r²SCAN predicts that P$_{2}$Ru$_{2}$Y [I4/mmm] (-2% uniaxial strain along [001]) has a mean density of states in a window of roughly ±0.2 eV centred on E$_{F}$ of 0.341 states/eV per atom, a strain energy per atom of 4.383 meV atom⁻¹ and a uniaxial normal stress (compression negative) of -4.592 GPa. r²SCAN gives Mg$_{2}$O$_{6}$TiZr [P4/mmm] (at 5 GPa) a theoretical lowest direct bandgap of 1.885 eV. PBEsol predicts that o-hafnium oxide [Pca2$_{1}$] (+1.5% biaxial strain in the (001) plane) has a mean atomic volume of 11.3 Å3/atom. Experiment gives unstrained HfO2 (P21/c) a volume of 11.53 Å³/atom (diffraction). PBEsol gives TiTaSi4 [Amm2] (+1.5% biaxial strain in the (001) plane) a mean density of states in a window of roughly ±0.2 eV centred on E$_{F}$ of 0.433 states/eV per atom, a strain energy per atom of 5.867 meV atom⁻¹ and an average in-plane stress (tensile positive) of 4.436 GPa. PBE predicts that KSbO2 [R-3m] (remark: doubtful: the gap is so narrow that the bands may be inverted) has an effective mass of electrons of 0.37 m_e. PBE predicts that Au$_{4}$InSi [C2] has a formation energy of -0.04 eV per atom. PBEsol predicts that rutile tungsten dioxide [P4$_{2}$/mnm] has a volumetric mass density of 10.88 g/cm^3, a mean nearest-neighbour distance of 1.968 Å, a unit-cell edge length a of 4.966 Å, a lattice parameter c of 2.673 Å and an average distance from the W site to its 6 nearest neighbors of 2.017 Å. Experimentally, WO2 (P21/c) has a density of 10.8 g/cm³. PBE predicts that HfO$_{8}$SiTiZr [I-4m2] (+2% biaxial strain in the (110) plane, other dimensions held) has a mean nearest-neighbour distance of 1.814 Å, a d$_{min}$(Si–first shell) of 1.666 Å and a longest Si–X distance (X = first-shell neighbor) of 1.666 Å. TPSS gives cesium hexachlorotitanate [Fm-3m] (at 2 GPa) (remark: doubtful) a m$_{h}$* (harmonic average over directions) of 1.690 m_e. r²SCAN predicts that TlHg3 [Pm-3m] (on the lattice of MgHg3) (remark: doubtful) has a mean Fermi velocity ⟨v$_{F}$⟩ of 14.01 10⁵ m/s. PET-OMat-S (machine-learned potential) gives rock-salt hafnium carbide [Fm-3m] (-2% biaxial strain in the (001) plane) a mean atomic volume of 12.1 Å3/atom. PBEsol+U gives Ba$_{2}$O$_{6}$TiZr [Fm-3m] a mean atomic volume of 13.8 Å3/atom. HSE06 gives MoSe$_{2}$Te$_{2}$W [P-6m2] (-1.5% biaxial strain in the (0001) plane) a theoretical energy gap of 0.93 eV. optB88-vdW gives 4H-SnS2 [P63mc] an incompressibility of 37 GPa. In experiments on SnS2 (berndtite, P-3m1), the bulk modulus is 29 GPa (single crystal, isothermal, linear P-V fit to 5 GPa, static compression). PET-MAD-S 1.6+D3(BJ) (machine-learned potential) predicts that TiSi3C4 [P3m1] has a mean atomic volume of 10.9 Å3/atom. PBE predicts that cadmium sulfide [P3m1] has an effective mass of electrons of 0.12 m_e. Experimentally, CdS (phase not stated) has an electron mass of 0.21 m_e (averaged effective mass).